Calculated properties

We ran PBEsol on a vanadium-on-titanium substitution in Nb5Ta2Ti (I4/mmm) (1 in 4) and found that its average DOS within approximately ±0.4 eV of the Fermi level is 1.471 states/eV per atom.
Experiment gives SSeSn (alloy, P-3m1) a band gap of 1.59 eV (nanostructure, diffuse reflectance). When an atomically thin sheet of SSeSn (P2/m) (1 layer) is calculated with r2SCAN+D3(BJ), the calculated bandgap is 1.32 eV.
We ran HSE06 on the (111) surface of Ni8N (Fm-3m) (12.3 Å film) (remark: doubtful: it includes the strain energy of another functional's geometry) and found that its E_surf is 0.87 J/m2.
We ran MACE-MPA-0 (machine-learned potential) on Ga5Zn3 (R-3m) and found that its elastic constant C44 is 15.13 GPa, its Poisson's ratio (Hill) is 0.426, its longitudinal sound speed in the polycrystalline material is 3.113 km/s, its aggregate shear-wave velocity VS is 1.119 km/s and its Debye temperature (elastic) is 145.3 K.